Simulation summary

At the HSE06 level, trigonal Ru2Ni in P-3m1 (+2.4% biaxial strain in the (0001) plane) shows a calculated E_g of 0.00 eV.
At the PBEsol level, tetragonal CrPt4 in I4/m (remark: not the ground state) shows a calculated E_g of 0.00 eV.
According to BLYP, tetragonal Ag4TiTe4 in I-42m (-4.5% biaxial strain in the (110) plane, other dimensions held) has a calculated E_g of 0.86 eV.
According to GLLB-SC, tetragonal Ba4Bi2O in I4mm (on the lattice of Sr4Bi2O) has a calculated E_g of 0.84 eV.
According to HSE06, orthorhombic Zn3Se2S in Cmc21 has a calculated E_g of 2.80 eV.
According to PBE0, InSb3Se3Te3 in Pm has a calculated E_g of 1.08 eV.
At the r2SCAN+D4 level, orthorhombic SrCaCdAsSb in Cmc21 (-1% uniaxial strain along [100]) shows a calculated E_g of 0.91 eV.
At the HSE06 level, cubic RbNbF3 in Pm-3m (on the lattice of RbVF3) (remark: doubtful: the cells may be in different spin or electronic states, so their differences needn't come from the stated change) shows a calculated E_g of 0.00 eV.
According to r2SCAN+SOC, tetragonal RhPd in P4/mmm (on the lattice of RhNi) has a calculated E_g of 0.00 eV.
At the HSE06+D3(BJ) level, monoclinic BiSb3Se6 in Pm shows a calculated E_g of 0.29 eV.
According to DD-RSH-CAM, monoclinic NaC2S2 in C2/m has a calculated E_g of 2.47 eV.
According to DD-RSH-CAM, monoclinic POFCl2 in P21/c (at 2 GPa) has a calculated E_g of 9.74 eV.
According to r2SCAN+D3(BJ), rhombohedral fluorine (F) in R-3m (at 1.5 GPa) (remark: doubtful) has a calculated E_g of 3.23 eV.
At the r2SCAN level, rhombohedral ordered Mg0.5Cd1.5PbO4 in R-3m (on the lattice of MgCd3Sn2O8) (remark: doubtful: the gap is so narrow that the bands may be crossed or inverted) shows a calculated E_g of 0.07 eV.
When unstrained HfO2 (monoclinic, P21/c) is measured, the band gap is 5.7 eV. According to WC, anatase hafnium oxide in I41/amd (+2% uniaxial strain along [001]) has a calculated E_g of 4.61 eV.
According to HISS, tetragonal ZrNbAs in I4/mmm (-1.6% biaxial strain in the (001) plane) has a calculated E_g of 0.00 eV.
At the SOGGA11 level, tetragonal LaAg2Si2 in I4/mmm shows a calculated E_g of 0.00 eV.
At the rVV10 level, trigonal ZrTi2SSe5 in P3m1 shows a calculated E_g of 0.00 eV.
At the HSE06 level, orthorhombic Ca2Co4Si2GeSb in Amm2 shows a calculated E_g of 0.00 eV.
According to r2SCAN, BaPtAs2O8 in C2/m has a calculated E_g of 1.96 eV.
At the HSE06 level, tetragonal CsRb2ReO4 in I-4 (+1.6% biaxial strain in the (001) plane) shows a calculated E_g of 3.32 eV.
At the BLYP level, monoclinic Cs2CaCd2S4 in C2/m (on the lattice of Cs2CaCd2Se4) shows a calculated E_g of 1.83 eV.
As measured, unstrained AlAs (cubic, F-43m) has a band gap of 2.16 eV (indirect). According to HSE06, cubic aluminum arsenide (+3% uniaxial strain along [110]) has a calculated E_g of 1.88 eV.
Experiment gives TiSe2 (1T, normal state (1x1x1), P-3m1) a band gap of 0.07 eV (300 K, earlier equilibrium experiments). According to HSE06, tetragonal titanium diselenide (TiSe2) in P42/mnm has a calculated E_g of 0.00 eV.
According to HSE06, tetragonal SrAg2O2 in I41/amd has a calculated E_g of 2.72 eV.
At the HSE12 level, tetragonal Tl2AlH5 in P4/mmm shows a calculated E_g of 1.73 eV.
When unstrained MgGeP2 (sphalerite, F-43m) is measured, the band gap is 2.0 eV. At the HSE06 level, chalcopyrite magnesium germanium phosphide (-1% biaxial strain in the (100) plane) shows a calculated E_g of 2.03 eV.
According to HISS+SOC, NbWGeC3 in P3m1 has a calculated E_g of 0.00 eV.
Experiment gives unstrained VRu (CsCl type, Pm-3m) a band gap of 0 eV (a metal, no gap). At the HISS level, B2 VRu in Pm-3m (+1.5% uniaxial strain along [111]) shows a calculated E_g of 0.00 eV.
According to sX-LDA, monoclinic Ba4RhAsBrCl in P2/m has a calculated E_g of 0.77 eV.
Experimentally, unstrained CuGaTe2 (chalcopyrite, I-42d) has a band gap of 1.18 eV. According to PBEsol, chalcopyrite copper gallium telluride in I-42d (-0.75% uniaxial strain along [001]) has a calculated E_g of 0.34 eV.
According to DSH, tetragonal Mg2CuGaSe4 in I-42m has a calculated E_g of 2.98 eV.